DFT results

## CuAlO2 (P3m1)
GGA-PBEsol results
average Fermi velocity: 1.122 10⁵ m/s

## CsAgCl2 (Cmcm)
revPBE+D3(BJ) results
atomic volume: 30.6 Å^3/atom
observed: volume = 29.84 Å³/atom (diffraction)

## PbZnS$_{2}$ (#166)
PET-MAD-S 1.6 (machine-learned potential) results
wavenumber of the lowest-lying optical phonon at the Brillouin zone centre (negative if imaginary): -30.42 cm^-1

## AuS$_{2}$ (#69)
rev-vdW-DF2 results
atomic volume: 21.9 Å^3/atom

## ScGaAl$_{2}$O$_{6}$ (#146), +4.5% biaxial strain in the (0001) plane
GGA-PBE results
calculated minimum vertical band gap: 3.225 eV

## CdHgSeTe (#156)
GGA-PBE results
formation energy per atom: -0.36 eV atom⁻¹

## TiGe$_{2}$O$_{6}$ (#5)
MACE-MPA-0 (machine-learned potential) results
incompressibility: 24 GPa

## B$_{2}$NAs (#156)
rev-vdW-DF2 results
density of electronic states g(E) within roughly 0.2 eV on either side of the Fermi level: 0.167 states/eV per atom

## B2 RbCl, +3.6% uniaxial strain along [110], other dimensions held
GGA-PBEsol results
wavenumber of the lowest-lying optical phonon at the Brillouin zone centre (negative if imaginary): 77.19 cm^-1
one-third of the trace of the high-frequency dielectric tensor: 2.700
observed: unstrained RbCl (Fm-3m): electronic permittivity = 2.18 (square of refractive index)

## GdCuSb (#194)
GGA-PBE results
max. atomic spin moment m$_{s}$: 6.867 μ_B

## WMoSe3Te (Imm2)
PBE+D3(BJ) results
remark: doubtful
CBM effective mass: 0.48 m_e

## HfSi4C5 (I-4)
GFN1-xTB (tight binding) results
CBM effective mass: 2.88 m_e

## TaSn$_{2}$S$_{5}$Se (#156)
r2SCAN+D3(BJ) results
density ρ: 5.456 g/cm3
average nearest-neighbor distance: 2.549 angstrom
lattice parameter along the a axis: 3.592 angstrom
lattice constant c: 17.91 angstrom
average Ta-site bond length (6 nearest neighbors): 2.511 angstrom

## Ni$_{2}$AgTe$_{4}$ (#227)
GGA-PBEsol results
atomic volume: 23.4 Å^3/atom

## TiP (#194), on the lattice of TiAs
GGA-PBEsol results
density of electronic states g(E) within roughly 0.2 eV on either side of the Fermi level: 0.476 states/eV per atom

## KLaAu4O8 (I-4), +2% biaxial strain in the (001) plane
SevenNet-0 (machine-learned potential) results
strain energy: 4.294 meV/atom
mean in-plane stress (negative in compression): 2.232 GPa

## MoVS4 (P-6m2), at 1.5 GPa
DFT-LDA results
density of electronic states g(E) within roughly 0.2 eV on either side of the Fermi level: 0.498 states/eV per atom
max. atomic spin moment m$_{s}$: 0.000 μ_B

## CoAl3 (Pm-3m), +2.4% uniaxial strain along [111]
SevenNet-l3i5 (machine-learned potential) results
atomic volume: 13.7 Å^3/atom

## Ge$_{5}$Si$_{3}$ (#156), -2.4% uniaxial strain along [11-20], other dimensions held
Tersoff (force field) results
strain energy: 6.466 meV/atom
axial stress under uniaxial loading (tensile positive): -4.032 GPa

## PbGeP2 (P3m1), -3.6% biaxial strain in the (0001) plane, other dimensions held
PBE0 results
remark: doubtful: the step to a band edge, which was taken from another method's bands, may not hold here
calculated minimum vertical band gap: 2.045 eV

## TaNbCo$_{4}$ (#187), spins alternating (11-20) planes
GGA-PBE results
calculated VBM–CBM gap: 0.00 eV

## MnOs$_{4}$C$_{2}$P (#140)
GGA-PBE results
lattice parameter along the a axis: 5.561 angstrom
lattice constant c: 12.80 angstrom

## CaPbTi$_{2}$O$_{6}$ (#123), at 2 GPa
DFT-LDA results
atomic volume: 11.3 Å^3/atom

## NbC (#187), on the lattice of NbN
WC results
calculated VBM–CBM gap: 0.00 eV
observed: unstrained NbC (Fm-3m): band gap = 0 eV (a metal, no gap)